compound & space group & system & experimental value & theory & remark & calculated band gap [eV] \\
\hline
CuPt-type AlInP$_{2}$ & - & (11$\bar{2}$0) surface, 4.0 Å thick & Al0.5In0.5P (alloy, F-43m): smallest direct gap 2.69 eV (film, 5 K) & PBE0@PBE & - & 3.43 \\
GaN & - & slab model of the (110) surface, ~8 Å thick, outermost Ga replaced by Al & - & HSE06@PBE & - & 2.94 \\
GaAs & - & slab model of the (110) surface, ≈8-Å-thick layer & - & HSE06@PBE & - & 1.67 \\
TaN & - & slab model of the (11$\bar{2}$0) surface, ≈10-Å-thick layer & - & HSE06 & - & 0.00 \\
rhombohedral Al$_{2}$SeS & R3m, no. 160 & 2D slab, 1-layer-thick film & - & PBE+D3(BJ) & - & 2.07 \\
monoclinic Al$_{2}$In$_{2}$Se$_{3}$S$_{3}$ & C2, no. 5 & - & - & HSE06@PBE & - & 1.62 \\
orthorhombic SnBa$_{2}$ & Pnma, no. 62 & (010) surface, 5.5 Å thick & - & HSE06 & doubtful: the gap is so narrow that the bands may be crossed or inverted & 0.13 \\
tetragonal CaLi$_{2}$SiO$_{4}$ & I$\bar{4}$2m, no. 121 & (100) surface, 12.6 Å thick & - & HSE06@PBE & doubtful: the cell may not be fully relaxed & 5.55 \\
orthorhombic NbTaO$_{5}$ & Pmn2$_{1}$, no. 31 & (100) surface, 9.6 Å thick & - & PBE & - & 2.15 \\
CrO$_{2}$ & - & slab model of the (001) surface, ≈7-Å-thick layer & - & r2SCAN+rVV10 & doubtful: the gap is so narrow that the bands may be crossed or inverted & 0.11 \\
RbGeBrI2 & Cm & - & - & PBEsol & - & 0.33 \\
stishovite (SiO2) & P42/mnm & - & optical gap 8.75 eV (single crystal, 290 K, optical absorption threshold) & PBE+D3(BJ) & - & 5.17 \\
monoclinic Pb$_{6}$Sn$_{2}$Se$_{5}$Te$_{2}$S & Pm, no. 6 & - & - & HSE06 & - & 0.58 \\
trigonal Al$_{2}$GaP$_{3}$ & P3m1, no. 156 & - & - & HSE06@PBE & - & 2.30 \\
monoclinic GeSiN$_{2}$O & Cm, no. 8 & - & - & HSE06 & - & 5.01 \\
orthorhombic PtHfSi & Pnma, no. 62 & (010) surface, 7.8 Å thick & - & LDA & - & 0.00 \\
hexagonal CuNi & P$\bar{6}$m2, no. 187 & (11$\bar{2}$0) surface, 7.4 Å thick & - & r2SCAN & - & 0.00 \\
hexagonal Hg$_{2}$SSe & P6$_{3}$mc, no. 186 & (10$\bar{1}$0) surface, 7.5 Å thick & - & PBE & - & 0.44 \\
trigonal PtAs$_{2}$ & P$\bar{3}$m1, no. 164 & - & PtAs2 (Pa-3): band gap 0.55 eV & PBE & - & 0.00 \\
rhombohedral AlSc$_{2}$YN$_{4}$ & R3m, no. 160 & - & - & LDA & doubtful: the gap is so narrow that the bands may be crossed or inverted & 0.12 \\
orthorhombic AlIn$_{2}$As$_{2}$Sb & Imm2, no. 44 & (100) surface, 6.5 Å thick & - & HSE06+D3(BJ) & - & 0.90 \\
triclinic Ga$_{3}$AsPSb & P1, no. 1 & - & - & HSE06@PBE & - & 1.10 \\
beta-NaFeO2-type MgSiN$_{2}$ & - & (010) surface, 6.5 Å thick & bulk MgSiN2 (wurtzite-type superstructure, orthorhombic, Pna21): band gap 5.6 eV (powder, X-ray absorption and emission spectroscopy) & HSE06@PBE & - & 3.90 \\
Y2LuScTa4O16 & C2 & - & - & HSE06 & - & 5.48 \\